Crystal; Space group; System; Functional; Remark; Result; observed
SnGaCo2Ge (0001); P3m1; spin polarization neglected; r²SCAN; -; specific surface energy 0.9 J/m^2; -
Sr3Se2Br2; R-3m; -; r2SCAN+rVV10; -; heat of formation -2.4 eV/atom; -
CaBiZnO6P; Pnma; -; r²SCAN; -; heat of formation -2.3 eV/atom; -
Ca12Si3O16(OH)4; P-421c; -; GGA-PBEsol; -; calculated bandgap 4.1 eV; -
Li2CO3·H2O; P21/c; -; r2SCAN+rVV10; -; bulk modulus B 46 GPa; -
Ge3B7As3N7; P3; -; r²SCAN; -; magnetic moment per atom 0.0 Bohr magnetons per atom; -
InNi4Zr (1 1 0); F-43m; -; r²SCAN; -; electron work function 4.3 eV; -
dysprosium oxide; R-3m; -; HSE; 4f levels left out; calculated smallest valence-to-conduction band separation at the same k-point 4.77 eV; Dy2O3 (Ia-3): band gap 4.8 eV
lutetium monogermanide; P-62m; -; a learned potential, on a structure that the potential relaxed and DFT didn't; -; "volume of the MLFF-optimized structure without DFT optimization 23.33 A^3/atom; ΔEf with both energy and relaxation from an ML potential instead of DFT -0.810 eV/atom; ΔE_MLIP vs. competing phases (MLIP-relaxed, not DFT-relaxed) 63 meV per atom"; -
BaLu2Hf4S12; Cmcm; -; r2SCAN+rVV10; -; "shear modulus 25 GPa; Young modulus 62 GPa"; -
Ti9O17; P-1; -; r2SCAN+U; -; atomic volume 11 A^3/atom; volume 10.45 Å³/atom (diffraction)
La4Pd6O19; I23; -; r²SCAN; -; heat of formation -1.7 eV/atom; -
MgGd2B4O10; P2_1/c; -; r2SCAN+U ΔSCF, scaled to measurement; -; estimated lowest 4f→5d absorption energy of Ce³⁺ 3.27 eV; -
Pt2CuO3; C2/m; -; r²SCAN; -; atomic volume 12 A^3/atom; -
AlNi2LiO6; C2/m; -; r2SCAN+U+rVV10; -; heat of formation -1.6 eV/atom; -
MnHgTeO6; Pna2_1; -; r²SCAN; -; "maximum local moment m_max 2.45 Bohr magnetons; μ0M 0.00 T; energy advantage of parallel spin alignment over the best alternative arrangement -3 meV per magnetic atom"; -
InIrNiMg (1 1 0); F-43m; -; RPBE; -; "RPBE adsorption energy of N -0.18 eV; RPBE adsorption energy of O 0.13 eV; nitrogen adsorption energy minus oxygen adsorption energy calculated with the RPBE functional -0.31 eV"; -
W6Ti7O30; P3; -; r²SCAN; the magnetic order is undecided; magnetic moment per atom 0.0 Bohr magnetons per atom; -
YBa2LiH4O2; I4/mmm; -; r²SCAN; -; heat of formation -1.5 eV/atom; -
GaTaLi2; P4mm; -; r²SCAN; -; atomic volume 16 A^3/atom; -
ZrPt5Al; P4/mmm; -; r²SCAN; -; heat of formation -1.0 eV/atom; -
GeSi3C4 (10-12); P6_3mc; -; r2SCAN+rVV10; may be polar; specific surface energy 3.3 J/m^2; -
Zn3Ni; P6_3cm; -; r²SCAN; -; atomic volume 13 A^3/atom; -
MgIn10Se10S6; R3m; -; r²SCAN; -; atomic volume 26 A^3/atom; -
Hg6Zr6C5 (0001); P-3m1; -; r²SCAN; on (0001), next to Hg; "r2SCAN E_act for surface dissociation of H2 (gas-phase initial state) 1.82 eV; dissociative chemisorption energy of H2 with fragments on neighbouring sites at the r²SCAN level 1.44 eV; energy of the H2 dissociation transition state with the r2SCAN functional 1.82 eV"; -
PtNiBa2O6; Pmn2_1; -; r2SCAN+U; -; "ρ 7.19 g cm⁻³; energy above the convex hull of competing phases 8 meV per atom"; -
NiZnNa2O4; P2/m; -; r²SCAN; -; calculated bandgap 0.0 eV; -
Zn2SbN3; Imm2; -; HSE; -; "calculated smallest valence-to-conduction band separation at the same k-point 1.02 eV; calculated band gap in the presence of spin-orbit coupling 0.98 eV"; Zn2SbN3 (alloy, P63mc): band gap 1.55 eV (film, 4.25 K, near-band-edge photoluminescence)
Sn5In36CuNi17Na (0 1 0); P1; -; r²SCAN; on the NaIn2Sn side of (010), C next to Ni, O to In, Na and Sn; r2SCAN E_act for surface dissociation of CO2 (gas-phase initial state) 0.43 eV; -
Au11PtTa4Ti8C8; R-3m; -; r²SCAN; -; heat of formation -0.6 eV/atom; -
Ti2ScBa3O9; Cmcm; -; r2SCAN+U; -; heat of formation -3.3 eV/atom; -
Co6Hf4Sc3; P4/m; -; r²SCAN; -; bulk modulus B 123 GPa; -